Simulation summary

formula & space group & case & functional & remark & result & observed \\
\hline
Fe2Ni5Ga & Fmmm & (110) surface & DFT (r2SCAN) & on (110), O next to Fe, H to Fe and Ni & kinetic barrier to dissociation of surface-bound H$_{2}$O with the r2SCAN meta-GGA 0.82 eV; dissociative adsorption barrier of gas-phase H$_{2}$O (r2SCAN) 0.26 eV; r2SCAN TS energy for H$_{2}$O dissociation relative to the gas-phase molecule and clean surface 0.26 eV & - \\
Bi1 Ca1 O5 V1 & Pbca & - & DFT (r2SCAN) & - & V/N 14.8 Å^3/atom & volume 14.78 Å³/atom (diffraction) \\
Ba4 Hf3 O10 & I4/mmm & - & r2SCAN+rVV10 & - & incompressibility 148 GPa & - \\
K3SbS4 & Cmc21 & neutral S vacancy, S-rich & r2SCAN+rVV10 & - & energy of formation 1.06 eV & - \\
As1 Cd1 Ge1 P1(110) & I2$_{1}$2$_{1}$2$_{1}$ & - & band alignment (HSE06, as a correction to r2SCAN+rVV10) & - & HSE06 limiting barrier height for carriers from CdTe -0.41 eV; hole barrier height Φ$_{h}$ from CdTe (HSE06, most stable facet) -0.41 eV; E$_{CBM}$ − E$_{CBM}$(CdTe) for the most stable facet in HSE06 -0.04 eV & - \\
Hf2Au & I4/mmm & (107) surface & DFT (r2SCAN) & - & surface energy σ 1.93 J/m² & - \\
ZnAlAsSe & Pmn21 & - & DFT (r2SCAN) & - & formation energy -0.74 eV/atom & - \\
Al1 As1 S1 Zn1 & Pmn2$_{1}$ & - & r2SCAN+rVV10 & - & density 3.94 g/cm3; formation energy with respect to competing phases 2 meV atom⁻¹; cohesive energy E$_{c}$ 3.68 eV/atom & - \\
Ag2 Ge1 Hg1 Te4 & I-4 & neutral tellurium vacancy (VTe) & DFT (r2SCAN) & - & change in net spin moment caused by a single vacancy 0.00 μ_B & - \\
rhombohedral lanthanum gallate & - & neutral oxygen vacancy (VO), O-rich limit & DFT (r2SCAN) & - & energy of formation 5.63 eV & - \\
Cu2CdSiTe3S & Cm & (001) surface & r2SCAN+rVV10 & - & surface energy σ 0.45 J/m² & - \\
Os1 Y2 & Pnma & - & DFT (r2SCAN) & - & net magnetization 0.00 μ_B/atom & - \\